Computed values

[r2SCAN] RhPb2 [I4/mcm, No. 140]: density of electronic states g(E) within roughly 0.2 eV on either side of the Fermi level = 0.525 states/eV per atom
[r2SCAN] ScFeGe [P31m, No. 157]: density of electronic states g(E) within roughly 0.4 eV on either side of the Fermi level = 0.578 states/eV per atom, spin polarization ratio near the Fermi energy = -32.88 %, maximum site-projected spin moment = 2.857 Bohr magnetons; vs lab value: ScFeGe (P-62m): ordered moment 0.53 μB (for Fe, at 4 K, by neutron diffraction, on a single crystal)
[PBE] Sn4As3 [R-3m, No. 166], neutral Sn interstitial, Sn-rich case, periodic cell with 28 atoms: ΔEf = 1.78 eV
[PBEsol] zirconium titanate [I-4m2, No. 119]: volume = 12.8 A^3/atom
[PBE] ZrO2, (100) film, about 9 Å thick, with Ti for the outermost Zr: electron affinity χ = 4.40 eV
[HSE06+D3(BJ)] Ga5PAs4 [R3m], (11-20) surface, 4.0 Å film: electron affinity χ = 3.45 eV
[WC] cadmium(II) bromide, isolated sheet: electron affinity χ = 4.00 eV
[HSE06@PBE] alpha-MgCl2 [R-3m], sheet, 4 layers: IP = 9.04 eV